## rhombohedral gallium(III) fluoride, r2SCAN-optimized structure
G0W0@HSE06 results
calculated bandgap: 10.84 eV
observed: band gap 9.8 eV

## barium boride in Pm-3m, No. 221
DFT-PBE results
calculated bandgap: 0.00 eV

## NbS2Cl2 in C2/m, on the r2SCAN+rVV10 structure
CAM-B3LYP results
calculated bandgap: 5.35 eV
observed: band gap 1.89 eV (single crystal, 298 K, indirect, optical absorption)

## olivine lithium manganese(II) phosphate
DFT-HSE06 results
calculated bandgap: 5.36 eV

## Rb2In2Te6O16 in P-1, No. 2, r2SCAN-optimized structure
G0W0@HSE06 results
calculated bandgap: 5.52 eV

## alpha-anhydrous cadmium sulfate
revPBE results
calculated bandgap: 2.98 eV

## CoF2 in P42/mnm
vdW-DF3-opt2 results
calculated bandgap: 0.39 eV

## rock-salt strontium monotelluride
HSE06, corrected for spin-orbit coupling results
calculated bandgap: 2.18 eV
observed: smallest direct gap 3.6 eV (optical spectroscopy)

## V4Ag11KO16 in Pbca, No. 61
r2SCAN0 results
calculated bandgap: 3.25 eV

## trigonal caesium antimony chloride in P321, No. 150
B3LYP results
calculated bandgap: 3.68 eV
observed: optical gap 2.86 eV (single crystal, 295 K, UV-vis absorption edge)

## Cs2TlAgBr6 in Fm-3m, on the HSE06 structure
r2SCAN with spin-orbit coupling results
calculated bandgap: 0.00 eV
observed: band gap 0.95 eV

## CsH2PO4 in P21/m
r2SCANh results
calculated bandgap: 6.88 eV

## Hg3Se2Br2 in C2/m, No. 12, lattice parameters and atomic positions from r2SCAN+rVV10
LAK results
calculated bandgap: 1.97 eV
observed: band gap 2.22 eV (direct)

## tetragonal γ-lithium aluminium oxide
AM05 results
calculated bandgap: 4.74 eV

## bixbyite lanthanum sesquioxide
rVV10 results
calculated bandgap: 3.16 eV
observed: La2O3 (C-form, Ia-3): optical gap 5.6 eV (film, onset of strong absorption, UV absorption edge)

## iron diiodide in P-3m1, No. 164
r2SCAN+U+rVV10 results
calculated bandgap: 2.25 eV

## K2CeP2O8 in I4_1/amd, No. 141
vdW-DF2 results
calculated bandgap: 1.27 eV
observed: K2CeP2O8 (P21/c): band gap 2.46 eV (optical absorption)

## ZrCuCsS3 in Cmcm, No. 63
SCAN results
calculated bandgap: 0.87 eV
observed: band gap 1.42 eV (diffuse reflectance)

## orthorhombic perovskite strontium hafnium oxide in Pnma, No. 62, r2SCAN-optimized structure
HISS results
calculated bandgap: 6.71 eV
observed: SrHfO3 (Pnma): band gap 6.1 eV (film, spectroscopic ellipsometry)

## zirconium(IV) silicate in I4_1/amd, No. 141, r2SCAN-optimized structure
DFT-HSE06 results
calculated bandgap: 6.43 eV
observed: band gap 7.1 eV (estimate from synchrotron-excited luminescence spectra)

## spinel zinc gallium oxide
rVV10 results
calculated bandgap: 2.06 eV

## chalcopyrite FeAgSe2, r2SCAN-optimized structure
r2SCANh results
calculated bandgap: 1.52 eV
observed: band gap 0.23 eV (chalcopyrite)

## zirconium(III) chloride in P6_3/mcm, No. 193
PBE0 results
calculated bandgap: 1.89 eV

## rock-salt sodium bromide in Fm-3m, No. 225
AM05 results
calculated bandgap: 4.12 eV
observed: band gap 7.5 eV (NaCl structure, approximate value)

## SnGa4Ba4Se12 in P-42_1c, No. 114, lattice parameters and atomic positions from r2SCAN+rVV10
an optimally tuned hybrid with spin-orbit coupling results
calculated bandgap: 2.96 eV
observed: band gap 2.16 eV (tetragonal)

## argyrodite Ag8GeS6, r2SCAN-optimized structure
HSE06 with spin-orbit coupling results
calculated bandgap: 1.53 eV
observed: band gap 1.4 eV (single crystal)

## chalcopyrite zinc germanium diphosphide
BLYP results
calculated bandgap: 0.68 eV
observed: band gap 2.05 eV (experimental pseudodirect gap quoted from Landolt-Börnstein)

## Ti2Sm2O5S2 in I4/mmm, No. 139
B3LYP results
remark: 4f levels left out
calculated bandgap: 2.26 eV
observed: band gap 2.13 eV

## pyrope (Al2Mg3Si3O12), r2SCAN-optimized structure
DD-RSH-CAM results
calculated bandgap: 9.24 eV
observed: band gap 8.7 eV (pyrope, 300 K, normal-incidence specular reflectance)

## GdB6 in Pm-3m, on the r2SCAN structure
DFT-HSE06 results
calculated bandgap: 0.00 eV

## tetragonal thallium indium selenide, lattice parameters and atomic positions from r2SCAN+rVV10
G0W0@HSE06 results
calculated bandgap: 1.64 eV
observed: band gap 1.18 eV (300 K, optical absorption edge)

## copper cobalt tin sulphide in I-42m, No. 121, r2SCAN-optimized structure
DFT-HSE06 results
calculated bandgap: 1.53 eV